Ag3NbNiO5 (P2_1) by r2SCAN+U => theoretical least direct gap 1.48 eV
As6Br2CaHg3O18 (P-1) by hybrid DFT (HSE06) => theoretical least direct gap 2.18 eV
B3NO3 (R32) by hybrid DFT (HSE06) => theoretical least direct gap 5.99 eV
Fe4GeO8 (R3m) by r2SCAN+U => theoretical least direct gap 2.50 eV
IrPdS5Zn2 (P2_1) by r2SCAN+rVV10 => theoretical least direct gap 0.48 eV
HfPtSe6Te (P2_1/m) by r2SCAN+rVV10 => theoretical least direct gap 0.79 eV
Ba2ScSbO6 (Fm-3m) by hybrid DFT (HSE06) => theoretical least direct gap 5.40 eV, theoretical band gap with spin-orbit coupling 5.34 eV; vs experimental value: band gap = 4.2 eV (powder, diffuse reflectance)
RbPt2S3 (P-3m1) by HSEsol => theoretical least direct gap 2.32 eV, density 6.60 g/cm³
AlC (R-3m) by r2SCAN+rVV10 => theoretical least direct gap 1.69 eV
Ba2Mn2Zn2As2Te3 (I-4m2) by hybrid DFT (HSE06) => theoretical least direct gap 1.32 eV, theoretical band gap with spin-orbit coupling 1.20 eV
NbO6V2 (P2_1) by r2SCAN+U => theoretical least direct gap 0.56 eV
α-AlLiO2 by hybrid DFT (HSE06) => theoretical least direct gap 8.53 eV